[PBE] ordered W0.5Mo0.5Si2 (P4/mmm), (110) face, 6.8 Å slab: mean nearest-neighbour (NN) spacing = 2.558 Å, separation of the film's two opposite outermost atomic planes = 4.657 Å, smallest interatomic separation = 2.523 Å
[mBJ] Ba3SrTaNbO9 (P3m1) (remark: doubtful): direction-averaged hole mass m_h (harmonic mean) = 2.362 m₀
[MACE-MPA-0+D3(BJ) (machine-learned potential)] YLu3O6 (R3): formation energy = -3.88 eV per atom
[PBE] sodium niobate (R3c), F dopant on an O site, 1/18 substitution: ΔE_sub = -0.64 eV
[HSE06@PBE] ZrSn2S6 (C2/m), sheet, 2 ML: calculated E_gap = 1.81 eV
[PBE+D3(BJ)] 3R-MoSSe, sheet, 4 ML: energy of cleavage = 0.64 J m-2
[PBE] YLuSe2F2 (R-3m): a-axis lattice constant = 4.037 Å, c lattice constant = 26.74 Å
[optB86b-vdW] Zr2GaBiTe2 (P-4m2) (remark: doubtful): N(E) within ~0.4 eV of E_F = 0.277 states/eV per atom
[PET-MAD-S 1.6 (machine-learned potential)] PbCdTe2 (R-3m): Voigt–Reuss–Hill shear modulus = 17.73 GPa, E_VRH = 46.83 GPa, C11 = 65.40 GPa, C12 = 33.65 GPa, C13 = 32.37 GPa, C33 = 63.36 GPa
[PBE] RuNiSi2 (Pmn21), (010) face, 16.4 Å slab: surface formation energy = 2.66 J m-2
[HSE06@PBE] KNa2AuO2 (Pnnm), neutral vacancy on the O sublattice, supercell size: 24 atoms: calculated largest energy gap near the Fermi level = 2.322 eV, calculated highest occupied to lowest unoccupied eigenvalue gap = 2.322 eV
[r2SCAN+rVV10] TaWMo2Si8 (Pmmm), neutral interstitial O, 24-atom supercell, referenced to the pure elements (remark: doubtful: it includes the strain energy of another functional's geometry): E_form = 0.44 eV
[SevenNet-l3i5 (machine-learned potential)] FeCoNi (P2/m): bulk modulus B = 159 GPa; vs observed: FeCoNi (alloy, Fm-3m): bulk modulus = 177 GPa (from single-crystal sound velocities)
[r2SCAN+rVV10] ordered In0.6Al0.2Ga0.2P (Cm): V/N = 23.2 A^3/atom
[PET-OMAD-S (machine-learned potential)] ordered Ta0.25Nb0.75 (Fm-3m): Voigt–Reuss–Hill shear modulus = 20.84 GPa, E_VRH = 59.81 GPa, highest Γ-point phonon frequency of the simulation cell = 206.1 cm^-1, alloy formation energy referenced to the Im-3m phases of tantalum and niobium = 4.155 meV atom⁻¹
[LDA] Ta2CN (Pmma), O dopant on a N site, 1/8 substitution: N(E) within ~0.4 eV of E_F = 0.407 states/eV per atom
[LDA (VWN)] MnCoPd6 (P4/mmm): magnetization M = 0.92 μ_B/atom
[r²SCAN] ZrSSe, sheet: conduction band minimum below the vacuum level = 5.27 eV
[r2SCAN+D3(BJ)-ATM] Ce2ZrS6 (P-3m1), neutral Ce on the Zr site, 36-atom supercell, referenced to the pure elements (remark: doubtful: it includes the strain energy of another functional's geometry): E_form = -0.94 eV
[SCAN] ordered GaTe0.5S0.5 (R3m), sheet, 2 ML (remark: doubtful): conduction band minimum below the vacuum level = 5.03 eV
[PBEsol] scandium niobate (Cmmm): a-axis lattice constant = 6.647 Å, unit cell dimension b = 6.834 Å, c lattice constant = 3.110 Å, density ρ = 4.745 g/cm³, mean nearest-neighbour (NN) spacing = 1.992 Å, average bond length from Nb to its 6 closest atoms = 1.992 Å
[HSE06] PbSnSe2 (R-3m), (11-20) face, 17.3 Å slab: ionisation energy = 4.66 eV
[PBEsol] epsilon-AuSn2, (001) face, 17.7 Å slab: surface formation energy = 0.65 J m-2
[LDA] PbGe (F-43m), Al substituting for Pb, 6.25% Al: N(E) within ~0.4 eV of E_F = 0.137 states/eV per atom